{"compound": "Ba₂SrCr₂O₆", "space_group": "I4/mmm", "method": "r2SCAN+U", "average volume per atom [Å3/atom]": 14.7}
{"compound": "YMn6Ga6", "space_group": "Imm2", "method": "r²SCAN", "average volume per atom [Å3/atom]": 15.8}
{"compound": "LiTlZnBr₄", "space_group": "P2₁/m", "method": "r2SCAN+rVV10", "average volume per atom [Å3/atom]": 28.5}
{"compound": "Mg₆Zn₆In", "space_group": "Immm", "method": "r²SCAN", "average volume per atom [Å3/atom]": 18.5}
{"compound": "TlY2AgS4", "space_group": "Cmcm", "method": "r²SCAN", "average volume per atom [Å3/atom]": 24.2}
{"compound": "Ba₂SrZn", "space_group": "P4/mmm", "method": "r²SCAN", "average volume per atom [Å3/atom]": 47.4}
{"compound": "K₂LiTl₃I₆", "space_group": "C2/m", "method": "r2SCAN+rVV10", "average volume per atom [Å3/atom]": 39.6}
{"compound": "Rh₂CrGe", "space_group": "Fm3̄m", "method": "r²SCAN", "average volume per atom [Å3/atom]": 13.7}
{"compound": "CoTh₂Br₂", "space_group": "C2/m", "method": "r2SCAN+rVV10", "average volume per atom [Å3/atom]": 28.5}
{"compound": "MnPd₆In₃", "space_group": "P2₁/m", "method": "r²SCAN", "average volume per atom [Å3/atom]": 16.4}
{"compound": "Ba₂In₄Ga₃Al", "space_group": "P4̄m2", "method": "r²SCAN", "average volume per atom [Å3/atom]": 26.3}
{"compound": "MgGaAlO₄", "space_group": "P4₁22", "method": "r²SCAN", "average volume per atom [Å3/atom]": 9.7}
{"compound": "Y₂MgP", "space_group": "R3̄m", "method": "r2SCAN+rVV10", "average volume per atom [Å3/atom]": 27.2}
{"compound": "Cr₃NiP₄", "space_group": "Pm", "method": "r²SCAN", "average volume per atom [Å3/atom]": 12.7}
{"compound": "CuAu₆Zn", "space_group": "P4/mmm", "method": "r²SCAN", "average volume per atom [Å3/atom]": 16.4}
{"compound": "Sr₈Pd₂Pt", "space_group": "C2/m", "method": "r²SCAN", "average volume per atom [Å3/atom]": 40.5}
{"compound": "HfCoPd₂", "space_group": "P4/mmm", "method": "r²SCAN", "average volume per atom [Å3/atom]": 14.9}
{"compound": "AuF₂", "space_group": "I4/mcm", "method": "r²SCAN", "average volume per atom [Å3/atom]": 15.0}
{"compound": "La2Ag4ZnGa3", "space_group": "P-4m2", "method": "r²SCAN", "average volume per atom [Å3/atom]": 21.1}
{"compound": "Y2Ni3RuP4", "space_group": "P-4m2", "method": "r²SCAN", "average volume per atom [Å3/atom]": 14.5}
{"compound": "CeRu₂Si₂", "space_group": "I4/mmm", "method": "r²SCAN", "average volume per atom [Å3/atom]": 17.1, "experiment": "volume 17.15 Å³/atom (diffraction)"}
{"compound": "Ag₃SeF", "space_group": "R3", "method": "r²SCAN", "average volume per atom [Å3/atom]": 20.2}
{"compound": "Y₄Co₂In₅", "space_group": "P2/m", "method": "r²SCAN", "average volume per atom [Å3/atom]": 23.6}
{"compound": "Zr4ZnC3", "space_group": "P63/mmc", "method": "r²SCAN", "average volume per atom [Å3/atom]": 15.1}
{"compound": "ZrFeIrAl", "space_group": "F4̄3m", "method": "r²SCAN", "average volume per atom [Å3/atom]": 14.8}
{"compound": "YRh₂B", "space_group": "Cmcm", "method": "r²SCAN", "average volume per atom [Å3/atom]": 15.2}
{"compound": "Zr₆MnSb₂", "space_group": "P6̄2m", "method": "r²SCAN", "average volume per atom [Å3/atom]": 21.8}
{"compound": "BaMg₂Zr₂O₇", "space_group": "I4/mmm", "method": "r²SCAN", "average volume per atom [Å3/atom]": 12.9}
{"compound": "Y₂BiOsO₈", "space_group": "Cmmm", "method": "r²SCAN", "average volume per atom [Å3/atom]": 14.0}
{"compound": "La₂MgNi₃Sn₄", "space_group": "P4̄m2", "method": "r²SCAN", "average volume per atom [Å3/atom]": 21.6}
{"compound": "Sc₂Zn₃In₃", "space_group": "Pm", "method": "r²SCAN", "average volume per atom [Å3/atom]": 19.4}
{"compound": "Ba₈Rh₃O", "space_group": "R3̄m", "method": "r2SCAN+rVV10", "average volume per atom [Å3/atom]": 39.6}